Calculated properties

- Bi5SbSeTe8, sheet, -1% biaxial strain in its plane: HSE06@PBE computed bandgap energy 1.26 eV
- GeSi5N8 (space group I-4), +2% (001) biaxial strain: HSE06@PBE computed bandgap energy 5.01 eV
- MgHg3O4 (space group P3m1): DFT-PBEsol (remark: without LO-TO splitting) highest optical phonon frequency at Γ 573 cm⁻¹
- NiAgCu2 (space group P2): EAM (force field) volume per atom 13.4 Å^3/atom
- SnSi3O8 (space group Fmm2), using the GeSi3O8 cell parameters: DFT-PBEsol average electron effective mass 1.10 m₀
- low cristobalite (silicon dioxide), uniaxially strained by +1.2% along [100]: BKS (force field) volume per atom 13.3 Å^3/atom; vs experiment: unstrained SiO2 (P41212): volume 14.27 Å³/atom (296 K, diffraction)
- HfWTi2O8 (space group Pm), uniaxially strained by -4.5% along [100]: DFT-r2SCAN volume per atom 11.1 Å^3/atom
- m-hafnium dioxide: PET-MAD-S 1.6 (machine-learned potential) volume per atom 11.6 Å^3/atom; vs experiment: volume 11.53 Å³/atom (diffraction)